r²SCAN run on Ag3AsS4 (space group Pmn2_1) finished: cell length a = 7.826 Å, b-axis lattice constant = 6.977 Å, unit-cell parameter c = 6.625 Å; vs experiment: a = 7.801, b = 6.973, c = 6.567 Å (diffraction, on the paper's own axes)
GGA-PBEsol run on Mo5Ag (space group C2/m) finished: DOS within ~0.2 eV of E_F = 0.649 states/eV per atom, Voigt–Reuss–Hill shear modulus = 95.18 GPa, Hill Young's modulus E_H = 253.4 GPa, Hill-averaged Poisson ratio = 0.331, longitudinal sound velocity v_l (polycrystalline) = 6.003 km/s, polycrystalline shear wave velocity = 3.015 km/s
GGA-PBEsol run on Cs2ThI6 (space group P-3m1), (10-10) surface, 7.2 Å film finished: E_surf = 0.07 J m-2
r²SCAN run on CuIrS2, (11-20)-oriented slab, thickness ≈ 14 Å, indices referred to the ordered cell finished: electron affinity = 4.88 eV
HISS run on KLaTi2O6 (space group Imm2), neutral vacancy on the lanthanum sublattice, calculated in a cell of 40 atoms finished: computed largest eigenvalue gap in the neighborhood of the Fermi level = 2.974 eV, computed HOMO-LUMO energy gap ΔE_HL = 0.000 eV, net spin magnetic moment per cell = 3 Bohr magnetons, maximum atom-resolved spin moment = 0.390 Bohr magnetons
PET-MAD-S 1.6 (machine-learned potential) run on IrRhIn2 (space group Fm-3m) finished: formation energy = -0.33 eV/atom
GGA-PBEsol run on SrSnO3 (space group Imma), phosphorus atom occupying an oxygen lattice site (4-fold site), 2.78% P substitution finished: net spin magnetic moment per cell = 1 Bohr magnetons, maximum atom-resolved spin moment = 0.441 Bohr magnetons
r2SCAN+rVV10 run on (110)-oriented Hf3MnIr2 surface (space group P4/mmm), 6.9 Å thick (remark: doubtful: it includes the strain energy of another functional's geometry) finished: E_surf = 2.08 J m-2
GGA-PBEsol run on (001)-oriented GdRu2B2 surface (space group Fddd), 9.7 Å thick finished: computed band-gap energy = 0.00 eV
GGA-PBEsol run on SrCa5O6 (space group C2/m), bismuth atom occupying a calcium lattice site (site 1 of 3), 1 out of 15 finished: net spin magnetic moment per cell = 1 Bohr magnetons, maximum atom-resolved spin moment = 0.172 Bohr magnetons
GGA-PBEsol run on Ti3PdPt2Ge2Si (space group Amm2) finished: E_mix (ref. Ti3Pd3Ge2Si and Ti3Pt3Ge2Si, both P-62m) = -5.190 meV atom⁻¹
GGA-PBEsol run on (100)-oriented Ta2NbMo8 surface (space group C2/m), 7.8 Å thick finished: workfunction = 4.15 eV
MACE-MPA-0 (machine-learned potential) run on Ba4Rh2Ag (space group I-42d), copper atom occupying a silver lattice site, 1 out of 4 finished: substitution energy = 0.62 eV
HSE run on scheelite-type ScVO4 finished: computed largest eigenvalue gap in the neighborhood of the Fermi level = 4.116 eV, computed HOMO-LUMO energy gap ΔE_HL = 4.116 eV; vs experiment: ScVO4 (I41/amd): optical gap = 3.49 eV (77 K, lowest band of the luminescence excitation spectrum)
HSE12s run on (001)-oriented Pt2Ni5Ga2 surface (space group C2/m), 11.0 Å thick finished: DOS within ~0.2 eV of E_F = 0.650 states/eV per atom
r²SCAN run on Heusler FeCo2Ge (space group Fm-3m), tin atom occupying a germanium lattice site, 1 out of 8 finished: cell length a = 5.738 Å, mean dopant–neighbour distance over the 8 closest atoms = 2.553 Å, relative change in volume per atom = 1.799 %
revTPSS run on AlIn3NPAs2 (space group Pmm2) (remark: doubtful: it includes the strain energy of another functional's geometry) finished: formation energy = -0.11 eV/atom
HSEsol run on ordered ZrSe0.75S0.25 (space group I4mm) finished: DOS within ~0.4 eV of E_F = 0.415 states/eV per atom
r²SCAN run on (010)-oriented ordered Sn0.5Ge0.5Te surface (space group Cm), 6.4 Å thick finished: E_surf = 0.34 J m-2
PET-OMat-S (machine-learned potential) run on (100)-oriented YbMn2Ge2 surface (space group I4/mmm), 3.9 Å thick finished: E_surf = 1.54 J m-2
GGA-PBEsol run on TiNbCSn (space group P-3m1), neutral vacancy on the carbon sublattice (next to 6 Nb), vs. pure elements, 32 atoms/cell finished: formation energy E_f = 2.16 eV
TM run on Hf2Ir2CoNiAlGa (space group I2_12_12_1) finished: computed band-gap energy = 0.00 eV
HISS run on SiO2 (space group Cc) finished: computed largest eigenvalue gap in the neighborhood of the Fermi level = 8.426 eV, computed HOMO-LUMO energy gap ΔE_HL = 8.426 eV; vs experiment: SiO2 (amorphous): band gap = 8.9 eV (approximate)
r²SCAN run on Cu4MnTe4 (space group I-42m) finished: calculated density = 6.465 g/cm3, average nearest-neighbor distance = 2.573 Å, cell length a = 5.923 Å, unit-cell parameter c = 12.00 Å, average distance from Te to its 5 nearest neighbors = 2.606 Å